Calculated properties

| crystal | space group | system | expt. | functional | remark | result |
|---|---|---|---|---|---|---|
| technetium trichloride | R-3m | point defect Se_Cl (site 2 of 3), 1 in 18 | - | rVV10 | doubtful: it relaxed to a cell whose proportions differ from the given one's by over 8% | calculated largest E_g near the Fermi energy 0.293 eV; calculated occupied-unoccupied gap 0.053 eV |
| KInBr3 | P-3 | point defect Sr_K (9-fold site), 1 in 8 | - | DD-r2SCANH | - | calculated largest E_g near the Fermi energy 2.216 eV; calculated occupied-unoccupied gap 1.831 eV; net spin magnetisation per cell 1 μB; maximum local spin moment 0.266 μB |
| Hg2Zn3Se5 | Cm | point defect Se_i^×, 30-atom cell | - | mTASK | - | calculated largest E_g near the Fermi energy 1.010 eV; calculated occupied-unoccupied gap 1.010 eV |
| BaSr2S3 | P-3m1 | - | - | evGW@r2SCAN | - | calculated largest E_g near the Fermi energy 4.128 eV; calculated occupied-unoccupied gap 4.128 eV |
| scandium(III) sulfide | - | point defect F_S (3-fold site) in a sheet, 1 in 21 | - | GGA-PBEsol | - | calculated largest E_g near the Fermi energy 1.752 eV; calculated occupied-unoccupied gap 0.000 eV |
| Cd2HgZnS4 | Pm | point defect Cu_Hg, 1 in 4 | - | r2SCAN meta-GGA | - | calculated largest E_g near the Fermi energy 0.948 eV; calculated occupied-unoccupied gap 0.000 eV |
| W2SSe2Te | P3m1 | point defect v_Se^× (site 1 of 2), 24-atom cell | - | GW (G₀W₀@r2SCAN) | - | calculated largest E_g near the Fermi energy 0.906 eV; calculated occupied-unoccupied gap 0.906 eV |
| GeHfO3 | R3m | point defect Ta_Hf, 1 in 9 | - | HSE06 hybrid DFT | - | calculated largest E_g near the Fermi energy 3.061 eV; calculated occupied-unoccupied gap 1.675 eV; net spin magnetisation per cell 1 μB; maximum local spin moment 0.424 μB |
| GdBiO3 | Cm | point defect N_O (site 4 of 4), 8.33% N | undoped GdBiO3 (fluorite-type cubic, Fm-3m): band gap = 2.25 eV (powder, UV-Vis diffuse reflectance) | HSE06 hybrid DFT | doubtful | calculated largest E_g near the Fermi energy 2.505 eV |
| Mg5ZnN4 | Pmmn | point defect O_N (6-fold site), 1 in 16 | - | mBEEF | - | calculated largest E_g near the Fermi energy 1.123 eV; calculated occupied-unoccupied gap 0.000 eV |
| NaLiS | P4/nmm | - | - | GGA-PBEsol | - | calculated largest E_g near the Fermi energy 3.099 eV; calculated occupied-unoccupied gap 3.099 eV |
| CuHgF5 | P-1 | neutral F vacancy (next to 2 Cu), 28-atom cell | - | HSE06 hybrid DFT | doubtful | calculated largest E_g near the Fermi energy 1.740 eV |
| cubic perovskite potassium tantalate | - | - | band gap = 3.5 eV (perovskite, approximate) | RS-DDH | - | calculated largest E_g near the Fermi energy 3.704 eV; calculated occupied-unoccupied gap 3.704 eV |
| Ba4AgAuO6 | Cmcm | point defect P_O (site 3 of 3), 1 in 12 | - | vdW-DF-cx | doubtful | calculated largest E_g near the Fermi energy 0.698 eV |
| tantalum pentoxide | Cmmm | point defect Ce_Ta, 1 in 12 | undoped Ta2O5 (phase not stated): band gap = 4.0 eV (approximate) | mTASK | - | calculated largest E_g near the Fermi energy 2.760 eV; calculated occupied-unoccupied gap 0.000 eV |
| Rb2HgO2 | I4/mmm | point defect F_O, 1 in 18 | - | r2SCAN+rVV10 | - | calculated largest E_g near the Fermi energy 1.444 eV; calculated occupied-unoccupied gap 1.444 eV |
| BiCrS3 | P-1 | point defect Sn_Bi, 1 in 6 | - | HSE06 hybrid DFT | - | calculated largest E_g near the Fermi energy 0.328 eV; calculated occupied-unoccupied gap 0.129 eV; net spin magnetisation per cell 17 μB; maximum local spin moment 3.100 μB |
| CuIn5Se8 | C2 | point defect v_In^× (site 2 of 4), 28-atom cell | undoped CuIn5Se8 (phase not stated): band gap = 1.15 eV | MGGAC | doubtful: the moment doesn't fit the electron count, so bands are partly filled on this k-mesh | calculated largest E_g near the Fermi energy 0.906 eV; calculated occupied-unoccupied gap 0.000 eV |
| Cs2Ag2ZrS3Se | P1 | neutral O interstitial, 36-atom cell | - | HSE06 hybrid DFT | - | calculated largest E_g near the Fermi energy 3.032 eV; calculated occupied-unoccupied gap 3.032 eV |
| antiferrodistortive strontium titanate | - | - | band gap = 3.25 eV (perovskite, single crystal, 8 K, time-gated photoluminescence) | HSE06 hybrid DFT | - | calculated largest E_g near the Fermi energy 3.465 eV; calculated occupied-unoccupied gap 3.465 eV |
| Ga2Al3As5 | Cm | neutral As vacancy (site 3 of 5), 30-atom cell | - | r2SCAN meta-GGA | - | calculated largest E_g near the Fermi energy 0.660 eV; calculated occupied-unoccupied gap 0.179 eV |
| In3Ga5P8 | Fmm2 | point defect Si_Ga (site 3 of 4), 20% Si | - | r2SCAN+D4 | - | calculated largest E_g near the Fermi energy 1.296 eV; calculated occupied-unoccupied gap 0.000 eV |
| tetragonal lead titanate | P4mm | point defect Ta_Pb, 1 in 8 | - | HSE06 hybrid DFT | - | calculated largest E_g near the Fermi energy 2.194 eV; calculated occupied-unoccupied gap 0.000 eV |
| Mg2Zn4S5Se | Cm | point defect v_S^× (site 3 of 5), 36-atom cell | - | GGA-PBEsol | - | calculated largest E_g near the Fermi energy 2.191 eV; calculated occupied-unoccupied gap 2.191 eV |